Q: What does PBEsol+D3 give for an ultrathin sheet of In4Se3S (Cm) (2-layer) (remark: doubtful)?
A: The valence band maximum below the vacuum level is 5.63 eV.

Q: What does r²SCAN+D3(BJ) give for an ultrathin sheet of Ga2TeSe (R3m) (4-layer) (remark: doubtful)?
A: The valence band maximum below the vacuum level is 4.35 eV.

Q: What does LDA give for an ultrathin sheet of β-InSe (2-layer)?
A: The valence band maximum below the vacuum level is 5.81 eV.

Task: estimate the HSEsol result for an ultrathin sheet of BiSbI6.
Answer: valence band maximum below the vacuum level 6.91 eV

Task: estimate the r²SCAN+D3(BJ) result for an ultrathin sheet of Sb3GaSe3STe2 (remark: doubtful).
Answer: valence band maximum below the vacuum level 4.99 eV

Task: estimate the PBEsol result for the (110) surface plane of cassiterite (SnO2) (d_slab = 6.8 Å).
Answer: valence band maximum below the vacuum level 7.78 eV
Experimentally, SnO2 (rutile, P42/mnm) has an ionisation energy of 8.5 eV.

Q: What does PBEsol give for a (11-20)-oriented LiNbO3-type LiTaO3 surface (d_slab = 7.7 Å)?
A: The valence band maximum below the vacuum level is 7.02 eV.

Q: What does PBEsol give for an ultrathin sheet of ZrPtS2Se2 (remark: doubtful)?
A: The valence band maximum below the vacuum level is 5.70 eV.

Task: estimate the r2SCAN result for a (110)-oriented CdHgTe2 surface (Pmc21) (d_slab = 4.0 Å).
Answer: valence band maximum below the vacuum level 5.38 eV

Q: What does PBE+D3 give for a (11-20)-oriented InAlO3 surface (R3m) (d_slab = 9.7 Å)?
A: The valence band maximum below the vacuum level is 5.68 eV.

Q: What does LAK give for a (001)-oriented γ-LiAlO2 surface (d_slab = 4.7 Å)?
A: The valence band maximum below the vacuum level is 6.42 eV.

Q: What does LDA give for the (100) surface of Cd3Hg2Se5 (I-4m2) (6.5 Å film)?
A: The valence band maximum below the vacuum level is 5.69 eV.